Computed values

r²SCAN run on Mo4Si [P-4m2] finished: atomic volume = 14.8 Å^3/atom
HSE06 run on double perovskite La2MgSnO6 finished: atomic volume = 12.9 Å^3/atom
r²SCAN+rVV10 run on rhombohedral MgSb2SiTe6 [R-3m, #166] finished: atomic volume = 29.8 Å^3/atom
r²SCAN run on tetragonal V5GaSb2 [I4/mcm, #140] finished: atomic volume = 16.3 Å^3/atom
PBEsol run on NiGa [P213] finished: atomic volume = 12.2 Å^3/atom [observed: NiGa (Pm-3m): volume = 12.09 Å³/atom (diffraction)]
r²SCAN+rVV10 run on orthorhombic BeGa2Te2 [Ibam, #72] finished: atomic volume = 26.0 Å^3/atom
r²SCAN run on monoclinic BaLaSbO5 [P21/c, #14] finished: atomic volume = 15.3 Å^3/atom
r²SCAN run on cubic NbWMn4 [F-43m, #216] finished: atomic volume = 14.1 Å^3/atom